DFT results

Mg2TiGeO6 (R3, #146) by MACE-MPA-0 (machine-learned potential) → stiffness matrix element C44 69.94 GPa, Poisson's ratio (Hill) 0.278, polycrystalline longitudinal sound velocity 7.932 km s⁻¹, polycrystalline transverse sound velocity 4.401 km s⁻¹, θ_D^el 669.5 K
face-centered cubic platinum by PBE → stiffness matrix element C44 76.69 GPa, Poisson's ratio (Hill) 0.384, polycrystalline longitudinal sound velocity 4.030 km s⁻¹, polycrystalline transverse sound velocity 1.750 km s⁻¹, θ_D^el 235.3 K [measured: C44 = 77 GPa (extrapolated to 0 K), Poisson's ratio = 0.39 (298 K), longitudinal speed of sound = 3.96 km/s (polycrystal, 293 K), transverse speed of sound = 1730 m/s (293 K), Debye temperature = 230 K (moderate-temperature value)]
AlYLu2O6 (R32, #155) by MACE-MPA-0 (machine-learned potential) → stiffness matrix element C44 32.63 GPa
Ta3Ti2C3Si2 (R3m, #160) by PET-OMAD-S (machine-learned potential) → stiffness matrix element C44 23.17 GPa, Poisson's ratio (Hill) 0.388, polycrystalline longitudinal sound velocity 5.188 km s⁻¹, polycrystalline transverse sound velocity 2.222 km s⁻¹, θ_D^el 319.6 K
CuBiTe2 (R-3m, #166) by SevenNet-0 (machine-learned potential) → stiffness matrix element C44 19.40 GPa, Poisson's ratio (Hill) 0.392, polycrystalline longitudinal sound velocity 3.021 km s⁻¹, polycrystalline transverse sound velocity 1.272 km s⁻¹, θ_D^el 142.5 K
HfZr2CN2 (P3m1, #156) by PET-OMAD-S (machine-learned potential) → stiffness matrix element C44 176.3 GPa, Poisson's ratio (Hill) 0.238, polycrystalline longitudinal sound velocity 6.811 km s⁻¹, polycrystalline transverse sound velocity 3.992 km s⁻¹, θ_D^el 576.3 K
Pd2AlSi2 (P-3m1, #164) by MACE-MPA-0 (machine-learned potential) → stiffness matrix element C44 20.99 GPa, Poisson's ratio (Hill) 0.434, polycrystalline longitudinal sound velocity 4.841 km s⁻¹, polycrystalline transverse sound velocity 1.650 km s⁻¹, θ_D^el 223.4 K
B2 RuAl (Pm-3m) by PBEsol → stiffness matrix element C44 136.2 GPa, Poisson's ratio (Hill) 0.279, polycrystalline longitudinal sound velocity 6.788 km s⁻¹, polycrystalline transverse sound velocity 3.758 km s⁻¹, θ_D^el 526.8 K [measured: Poisson's ratio = 0.28 (polycrystal, experimental column of Table 8)]
IrPtNiAl3 (P4mm, #99) by MACE-MPA-0 (machine-learned potential) → stiffness matrix element C44 98.71 GPa
calcium magnesium nitride (P-3m1, #164) by SevenNet-l3i5+D3(BJ) (machine-learned potential) → stiffness matrix element C44 84.36 GPa, Poisson's ratio (Hill) 0.230, polycrystalline longitudinal sound velocity 8.474 km s⁻¹, polycrystalline transverse sound velocity 5.021 km s⁻¹, θ_D^el 705.1 K
AgCu11Al4 (P-4m2) by PET-OMAD-S (machine-learned potential) → stiffness matrix element C44 82.62 GPa
PbSi3C4 (P3m1) by PET-OMat-S (machine-learned potential) → stiffness matrix element C44 99.88 GPa
NbAs (I41md) by PBE → stiffness matrix element C44 85.76 GPa, Poisson's ratio (Hill) 0.270, polycrystalline longitudinal sound velocity 5.976 km s⁻¹, polycrystalline transverse sound velocity 3.355 km s⁻¹, θ_D^el 426.0 K [measured: Debye temperature = 450 K (Weyl semimetal phase, single crystal, calorimetric, thermal relaxation calorimetry)]
fcc nickel by PBE → stiffness matrix element C44 129.5 GPa, max. atomic spin moment m_s 0.669 Bohr magnetons [measured: C44 = 122 GPa (single crystal, 298 K, zero magnetic field), ordered moment = 0.62 μB (for Ni, neutron scattering)]
ordered Sc0.5Ga0.375Al0.125N (P3m1, #156) by PET-OMat-S (machine-learned potential) → stiffness matrix element C44 58.70 GPa, Poisson's ratio (Hill) 0.313, polycrystalline longitudinal sound velocity 7.468 km s⁻¹, polycrystalline transverse sound velocity 3.898 km s⁻¹, θ_D^el 551.6 K
Zn5HgSe5Te (P3m1, #156) by PET-OMat-S (machine-learned potential) → stiffness matrix element C44 19.73 GPa
TiSiC2 (P3m1, #156) by PET-OMAD-S (machine-learned potential) → stiffness matrix element C44 51.35 GPa, Poisson's ratio (Hill) 0.308, polycrystalline longitudinal sound velocity 8.974 km s⁻¹, polycrystalline transverse sound velocity 4.723 km s⁻¹, θ_D^el 694.0 K
B2 AuZn by r²SCAN → stiffness matrix element C44 51.66 GPa, Poisson's ratio (Hill) 0.415 [measured: C44 = 66.6 GPa (single crystal, 0 K, resonant ultrasound spectroscopy)]
ZrCo6Ge3Si3 (P-6m2, #187) by MACE-MPA-0 (machine-learned potential) → stiffness matrix element C44 85.79 GPa, Poisson's ratio (Hill) 0.276, polycrystalline longitudinal sound velocity 6.582 km s⁻¹, polycrystalline transverse sound velocity 3.659 km s⁻¹, θ_D^el 519.2 K
Ni4AgCuSn2 (R-3m, #166) by MACE-MPA-0 (machine-learned potential) → stiffness matrix element C44 28.23 GPa
Be3ZnSSe3 (R3m) by PET-OMat-S (machine-learned potential) → stiffness matrix element C44 40.60 GPa, Poisson's ratio (Hill) 0.241, polycrystalline longitudinal sound velocity 5.657 km s⁻¹, polycrystalline transverse sound velocity 3.303 km s⁻¹, θ_D^el 415.6 K
RbTlTe2 (P63/mmc, #194) by PBEsol → stiffness matrix element C44 9.05 GPa
GaAl2Sb3 (I-4m2, #119) by PET-MAD-S 1.6 (machine-learned potential) → stiffness matrix element C44 35.17 GPa
RuCu (Pm-3m, #221) by PBEsol → stiffness matrix element C44 189.5 GPa, Poisson's ratio (Hill) 0.365
PtMn3 (Pm-3m, #221), lattice fixed to that of PtNi3 by PBEsol → stiffness matrix element C44 243.1 GPa, max. atomic spin moment m_s 0.579 Bohr magnetons, Poisson's ratio (Hill) 0.226, polycrystalline longitudinal sound velocity 6.475 km s⁻¹, polycrystalline transverse sound velocity 3.854 km s⁻¹, θ_D^el 560.1 K [measured: PtMn3 (Pm-3m): ordered moment = 3 μB (for Mn, give or take 0.3, at 77 K, by neutron diffraction, on a powder)]
Ir4GeSi3 (R3) by MACE-MPA-0 (machine-learned potential) → stiffness matrix element C44 84.52 GPa
ordered In0.25Sc0.75N (P4/mmm, #123) by PET-OMat-S (machine-learned potential) → stiffness matrix element C44 130.5 GPa, Poisson's ratio (Hill) 0.222, polycrystalline longitudinal sound velocity 8.094 km s⁻¹, polycrystalline transverse sound velocity 4.841 km s⁻¹, θ_D^el 698.0 K
NaNiFeAs2 (I-4m2, #119) by PET-OMat-S (machine-learned potential) → stiffness matrix element C44 12.35 GPa
Sc2YAlN4 (P4/mmm, #123) by PET-OMAD-S (machine-learned potential) → stiffness matrix element C44 137.1 GPa, Poisson's ratio (Hill) 0.192, polycrystalline longitudinal sound velocity 8.896 km s⁻¹, polycrystalline transverse sound velocity 5.492 km s⁻¹, θ_D^el 799.6 K
TaNb2P3 (I4/mmm) by PET-OMAD-S (machine-learned potential) → stiffness matrix element C44 14.77 GPa, Poisson's ratio (Hill) 0.370
ordered HgSe0.5Te0.5 (P3m1, #156), lattice fixed to that of Cd2SeTe by LDA (remark: doubtful) → stiffness matrix element C44 10.54 GPa, Poisson's ratio (Hill) 0.408, polycrystalline longitudinal sound velocity 2.964 km s⁻¹, polycrystalline transverse sound velocity 1.170 km s⁻¹, θ_D^el 127.4 K
Ta2NbC3 (P-3m1, #164) by MACE-MPA-0 (machine-learned potential) → stiffness matrix element C44 233.0 GPa